InMo4Se8 (space group F-43m, cubic) | DFT-PBE (remark: doubtful: it includes the strain energy of another functional's geometry) | enthalpy of formation -0.52 eV per atom
CoF4Mn (space group Cmm2, orthorhombic), uniaxially strained by -0.8% along [010] | DFT-PBE | net spin moment 0.00 Bohr magnetons per atom
Te-I, uniaxially strained by -1.5% along [1-100] | PET-OMat-S+D3(BJ) (machine-learned potential) | mean atomic volume 32.6 Å^3/atom [experimental value: unstrained Te (P3121): volume = 33.99 Å³/atom (diffraction)]
O9Pb3Sn2Zr (space group P-3m1, trigonal) | DFT-PBE (remark: without LO-TO splitting) | ω_max(Γ) 787 cm⁻¹
MgO, under 6 GPa pressure | GW (G0W0@PBE) | theoretical Eg 7.76 eV [experimental value: MgO (Fm-3m) at ambient pressure: band gap = 7.7 eV (approximate)]
Al4CoIr2Ni (space group P4/mmm, tetragonal) | DFT-PBEsol | net spin moment 0.04 Bohr magnetons per atom
CoP4 (space group Immm, orthorhombic) | DFT-PBEsol | enthalpy of formation -0.03 eV per atom
S4TiV, ultrathin sheet | DFT-PBE | DOS near EF (about ±0.2 eV) 0.551 states/eV per atom | near-EF spin polarization 16.56 %